Computed values

| Compound | Space group | System | Functional | Remark | Result | expt. |
|---|---|---|---|---|---|---|
| Ti4N5 | I4/m | - | DFT (PBEsol) | - | E_form -1.69 eV atom⁻¹ | - |
| BaAuGa2 | Cmcm | - | DFT (r2SCAN) | - | cell volume per atom 24.8 Å^3/atom | - |
| Y3Au2Ag3 | P-62m | +2% uniaxial strain along [11-20] | DFT (PBEsol) | - | cell volume per atom 22.0 Å^3/atom | - |
| AlSiO3 | P-31m | +1% uniaxial strain along [1-100] | DFT (r2SCAN) | - | harmonic average of the effective mass of holes over crystal directions 0.852 m_e; strain energy per atom 1.100 meV per atom; applied uniaxial stress (σ > 0 for tension) 3.265 GPa | - |
| MnRu2PtNi4 intermetallic | P4/mmm | using the MnFe2PtNi4 cell parameters | DFT (r2SCAN) | doubtful | orbital magnetic moment of the most magnetic element 0.024 Bohr magnetons | - |
| W2IrPt intermetallic | Pmmm | - | DFT-LDA | - | E_form -0.28 eV atom⁻¹ | - |
| C12H12S4 | P21/c | at 2 GPa | r2SCAN+D3(BJ) | without LO-TO splitting | highest Γ-point phonon frequency 3130 cm-1 | - |
| TiVO3 (titanium vanadium oxide) | Pm-3m | - | SCAN | not the ground state; doubtful: it includes the strain energy of another functional's geometry | E_form -2.33 eV atom⁻¹ | - |
| silver carbonate (Ag2CO3) | P21/m | - | TASK | doubtful | harmonic average of the effective mass of holes over crystal directions 1.077 m_e | - |
| C6H8Cl2N2Ni | P2/c | P = 6 GPa | r2SCAN+rVV10 | - | maximum distance from Cl to its first-shell neighbors 2.153 Å; volumetric strain -17.29 % | - |
| PtCuSn6 | R-3 | on the lattice of PtAgSn6 | DFT-LDA | - | density of states N(E) averaged over approximately EF ± 0.2 eV 0.472 states/eV per atom | - |
| MnCo2Ge | Fm-3m | +0.8% biaxial strain in the (001) plane | TASK | - | magnetic moment per atom 1.31 μB per atom | unstrained MnCo2Ge (Fm-3m): saturation moment per atom = 1.28 μB |
| MgHg4Se2Te3 | C2/m | - | SevenNet-0 (machine-learned potential) | without LO-TO splitting | highest Γ-point phonon frequency 184 cm-1 | - |
| LaInCuTeSe2 | Pm | - | rev-vdW-DF2 | - | density of states N(E) averaged over approximately EF ± 0.4 eV 0.436 states/eV per atom | - |
| barium dititanate (BaTi2O5) | Pnma | (100) biaxial strain, ε = +0.75% | DFT (r2SCAN) | - | a 10.18 Å; unit cell dimension b 3.954 Å; cell parameter along the c axis 11.01 Å; theoretical density 4.691 g/cm^3; average nearest-neighbor distance ⟨dNN⟩ 1.943 Å; minimum distance from O to its nearest neighbors 1.747 Å | BaTi2O5 (Pnma): a = 10.238, b = 3.927, c = 10.928 Å (diffraction, on the paper's own axes); unstrained BaTi2O5 (monoclinic, C2): density = 5.2 g/cm³ (single crystal) |
| Ti3NbCu2 intermetallic | P4/mmm | - | DFT (PBEsol) | - | theoretical density 6.733 g/cm^3; average nearest-neighbor distance ⟨dNN⟩ 2.675 Å; a 3.154 Å; cell parameter along the c axis 9.013 Å; mean distance between the niobium site and the 8 closest atoms 2.726 Å | - |
| Ta2CrRu | Fm-3m | - | rSCAN | - | cell volume per atom 15.2 Å^3/atom | - |
| YSc2InAs | P4/mmm | - | BLYP | - | lowest zone-center optical phonon frequency (negative if imaginary) -62.91 cm-1 | - |
| Mg2IrZnO6 (magnesium iridium zinc oxide) | R3 | shear strain of +4.5% between the [11-20] and [0001] directions | MACE-MPA-0 (machine-learned potential) | - | strain energy per atom 2.108 meV per atom; σ_shear 1.384 GPa | - |
| Zr2Nb2Si3 (zirconium niobium silicide) | C2/m | - | DFT (PBEsol) | - | cell volume per atom 17.6 Å^3/atom | - |
| InSnTe2 (indium tin telluride) | P4/mmm | - | hybrid DFT (HSE06) | - | density of states N(E) averaged over approximately EF ± 0.2 eV 0.336 states/eV per atom; mean carrier speed at the Fermi energy 7.322 10⁵ m/s | - |
| CrCo2Ni9 intermetallic | P4/mmm | - | DFT (r2SCAN) | doubtful | E_form 0.02 eV atom⁻¹ | - |
| MgLaNi2Bi2 intermetallic | P-3m1 | - | PET-OMat-S (machine-learned potential) | - | bulk modulus 72 GPa | - |
| WNb3S7Te | Pm | (001) biaxial strain, ε = +1.2% | r2SCAN+rVV10 | - | maximum distance from W to its first-shell neighbors 2.435 Å; strain perpendicular to the (001) plane -0.375 % | - |